Simulation summary

Calculations on LiNi (space group R-3m) with optB86b-vdW yield a volume of 13 Å³ per atom.

With PET-OMAD-S (machine-learned potential), we obtain for Sc$_3$GeTe$_2$ (space group Immm) an energy of formation of -1.2 eV per atom.

With r²SCAN, we obtain for Ga5N2As3 (space group Imm2) an energy of formation of -0.3 eV per atom.

With r²SCAN, we obtain for SrCu$_3$O$_4$ (space group Cmmm) (ε_[010] = -0.5%, uniaxial) a lattice constant a of 5.478 Å, a lattice constant b of 10.86 Å, a lattice constant c of 3.563 Å, a density of 5.361 g/cm³, a mean distance to the nearest neighbour of 2.011 Å and a shortest distance from Sr to its first shell of neighbours of 2.638 Å.

Calculations on Na$_2$AgScCl$_6$ (space group R$\bar{3}$) with r²SCAN yield a volume of 24 Å³ per atom.

With PET-OMAD-S (machine-learned potential), we obtain for Ga$_3$AlP$_2$N$_2$ (space group Cmm2) a bulk modulus of 117 GPa.

Calculations on LaCoNiAs2 (space group I-4m2) with r²SCAN (remark: doubtful: it relaxed to a cell whose proportions differ from the given one's by over 8%) yield a density of states within about 0.2 eV of the Fermi level of 0.446 states/eV per atom, a spin polarisation near the Fermi level of 1.19 % and a largest spin moment on one atom of 1.406 μB.

With HSE, we obtain for La$_4$Hg$_3$Zn (space group P4/mmm) (at p = 8 GPa) a lowest optical phonon at the zone centre (negative if imaginary) of 43.51 cm⁻¹.

Calculations on Na2Mg2Si2O7 (space group P-31m) with LAK (remark: doubtful) yield a hole mass (harmonic mean over directions) of 1.745 m_e.

With rVV10, we obtain for NbWSSe$_3$ (space group P3m1) a volume of 21 Å³ per atom.

Calculations on BaCa$_3$Se$_4$ (space group P6$_3$/mmc) with GGA-PBEsol yield a hole mass (harmonic mean over directions) of 0.394 m_e, a shear modulus (Hill average) of 29.79 GPa, a Young's modulus (Hill average) of 74.08 GPa, an elastic constant C11 of 80.95 GPa and an elastic constant C12 of 29.35 GPa.

In the lab, Ge (Fd-3m) shows a volume of 22.63 Å³/atom (298 K, diffraction). Calculations on diamond-cubic Ge (space group Fd-3m) with PET-OMAD-S (machine-learned potential) yield a volume of 23 Å³ per atom.